First-principles data

epsilon-Bi₂O₃, (100) biaxial strain, ε = -0.5% / DFT (PBEsol) / volume: 17.4 Å³ per atom; vs experimental value: unstrained Bi2O3 (Pccn): volume 17.62 Å³/atom (293 K, diffraction)
Hf₂Zr₂TiN₅ in R3̄m, (0001) biaxial strain, ε = -0.5% / DFT (PBEsol) / relative change in the (0001) interplanar spacing: 0.407 %